Computed values

Calculations on a (11-20)-oriented surface of InNiO3 [R3c] (7.8 Å thick film) with PBEsol+U yield a largest local spin magnetic moment μ_spin of 1.240 μ_B.
With HISS, we obtain for a (010)-oriented surface of NaTmS2O8 [P21/m] (10.3 Å thick film) a largest local spin magnetic moment μ_spin of 1.978 μ_B.
Calculations on stannite CFTS with HSE03 (remark: not the ground state) yield a largest local spin magnetic moment μ_spin of 3.374 μ_B.
Calculations on ScRuPb2O6 [P21/c] with HSE06 (remark: not the ground state) yield a largest local spin magnetic moment μ_spin of 1.774 μ_B.
Calculations on a (100)-oriented surface of Fe6Ga2Al [C2/m] (7.9 Å thick film) with r2SCAN+rVV10 yield a largest local spin magnetic moment μ_spin of 3.157 μ_B.
Measurements on Ca3MnNiO6 (R-3c) find an ordered moment of 2.2 μB (for Mn, neutron powder diffraction). With r2SCAN, we obtain for Ca3MnNiO6 [R-3c] (remark: not the ground state) a largest local spin magnetic moment μ_spin of 2.580 μ_B.
Calculations on Cd2CuP2O8 [P-1] with r2SCAN yield a largest local spin magnetic moment μ_spin of 0.703 μ_B.
Calculations on MnB2SnO6 [R-3] with r2SCAN+rVV10 yield a largest local spin magnetic moment μ_spin of 4.446 μ_B.